Simulation summary

Within PBE, tetragonal AsIn$_2$P [P$\bar{4}$m2] (-1.5% biaxial strain parallel to (001)) is found to have a lattice parameter along the a axis of 4.227 Å, a lattice parameter c of 6.168 Å, a calculated density of 5.055 g/cm3, an average nearest-neighbor distance of 2.601 Å, a smallest first-neighbour distance of indium of 2.586 Å and a maximum first-shell bond length around indium of 2.648 Å.
A sheet of WMoSe4 was studied in PBEsol, where its valence band maximum below the vacuum level equals 5.26 eV.
InAlO3 [R3c] was studied in WC (remark: doubtful: it includes the strain energy of another functional's geometry), where its formation energy per atom equals -2.37 eV atom⁻¹.
Within PBEsol, trigonal Nb$_3$O$_9$Pb$_2$Sn [P$\bar{3}$m1] (ε_[11$\bar{2}$0] = -1%, uniaxial) is found to have a lattice parameter c of 6.998 Å, a calculated density of 8.066 g/cm3, an average nearest-neighbor distance of 2.180 Å, a smallest first-neighbour distance of oxygen of 2.015 Å, a maximum first-shell bond length around oxygen of 2.019 Å and a mean strain normal to the load axis of 0.471 %.
tetragonal CGeSn$_2$ [P$\bar{4}$m2] was studied in PBEsol, where its bulk elastic modulus equals 78 GPa.
Within PBEsol, rhombohedral MgO$_5$Zn$_4$ [R3m] is found to have a computed energy gap of 0.86 eV. In the lab, Mg0.2Zn0.8O (wurtzite, P63mc) shows a band gap of 3.58 eV (film, 300 K, UV-Vis transmittance and reflectance).
Tl2Te5 [I4/m] (+1.6% biaxial strain in the (110) plane) was studied in PBE, where its computed minimum direct band gap equals 0.256 eV.
rhombohedral Bi$_3$Sn$_3$Th$_2$ [R$\bar{3}$m] (ε_[0001] = +1.5%, uniaxial) was studied in PBEsol, where its energy relative to the unstrained structure equals 1.590 meV/atom and its uniaxial stress (tension positive) equals 1.146 GPa.